First-principles data

Q: What does r2SCAN give for CaSiN2 [I-42d] (NSP calculation)?
A: The ΔHf is -1.4 eV atom⁻¹.

Task: estimate the r2SCAN result for YTa3C4 [Cmmm].
Answer: calculated density 11.74 g/cm³, ΔE vs. competing phases 35 meV atom⁻¹, cohesive energy of the solid 7.94 eV atom⁻¹ and total DOS at the Fermi energy 0.27 per eV per atom

Task: estimate the r2SCAN result for a neutral oxygen vacancy defect in ErAgW2O8 [C2/m] (remark: 4f moments left out).
Answer: net magnetic moment of the vacancy supercell relative to the pristine supercell 0.00 μB

Q: What does r2SCAN give for brownmillerite-type Ca2MnAlO5?
A: The calculated density is 3.75 g/cm³, the ΔE vs. competing phases is 0 meV atom⁻¹, the cohesive energy of the solid is 5.78 eV atom⁻¹ and the total DOS at the Fermi energy is 0.07 per eV per atom.

Q: What does r2SCAN give for Ca2Pt8Si [Amm2]?
A: The ΔHf is -0.8 eV atom⁻¹.

Task: estimate the r2SCAN result for θ-CuAl2.
Answer: cell volume per atom 14 A^3/atom
When it is measured, the volume is 14.96 Å³/atom (diffraction).

Q: What does r2SCAN give for MgHfCo4 [F-43m]?
A: The calculated density is 9.12 g/cm³, the ΔE vs. competing phases is 10 meV atom⁻¹, the cohesive energy of the solid is 4.66 eV atom⁻¹ and the total DOS at the Fermi energy is 1.20 per eV per atom.

Task: estimate the r2SCAN result for MnInO3 [P6_3cm].
Answer: calculated density 6.29 g/cm³, ΔE vs. competing phases -9 meV atom⁻¹ and cohesive energy of the solid 4.80 eV atom⁻¹